First-principles data

tetragonal Sr2Pt3CdSb4 (strontium platinum cadmium antimonide) in P-4m2 by GGA-PBEsol → average DOS within approximately ±0.2 eV of the Fermi level 0.274 states/eV per atom
monoclinic intermetallic ZrTi2V6 in C2/m by GGA-PBEsol → lattice constant a 9.342 Å, b-axis length 4.360 Å, c lattice constant 6.708 Å, volumetric mass density 6.208 g/cm³, mean nearest-neighbour distance 2.528 Å, lattice angle β of the conventional cell 105.3 deg
triclinic C3H5N9 in P-1, under biaxial strain of +2% in the (001) plane, other dimensions fixed by rVV10 → strain energy 1.456 meV atom⁻¹, average in-plane stress (tensile positive) 1.075 GPa
Na2SiSe3 in Cmc21 by r²SCAN → calculated smallest direct gap 2.870 eV
orthorhombic YInPt2O7 (yttrium indium platinum oxide) in Imma by GGA-PBEsol → vt (polycrystal) 3.269 km s⁻¹, Debye characteristic temperature from elastic data 480.2 K
tetragonal Mg3SeTe2 in I-4m2 by PET-MAD-S 1.6 (machine-learned potential) → lowest optical phonon frequency at Γ (imaginary shown as negative) 53.52 cm⁻¹
Fe5Ga in P4/mmm by MS1 → average volume per atom 12 Å³ per atom
trigonal nickel diselenide (NiSe2) in P-3m1 by rVV10 → average volume per atom 19 Å³ per atom [measured: NiSe2 (Pa-3): volume 17.65 Å³/atom (diffraction)]
monoclinic Ti2V2C3 (titanium vanadium carbide) in C2/m, -1.5% equibiaxial strain in (001) by GGA-PBEsol → calculated band gap 0.0 eV
cubic Rb2AgRhCl6 (rubidium silver rhodium chloride) in Fm-3m by SCAN (remark: doubtful: it includes the strain energy of another functional's geometry) → formation energy -1.4 eV/atom
triclinic Mg2MnN3 (magnesium manganese nitride) in P-1 by GGA-PBEsol → average volume per atom 12 Å³ per atom
C2H7ClN4O5 in P21/c, at 4 GPa by HSE06+D3(BJ) → calculated smallest direct gap 6.576 eV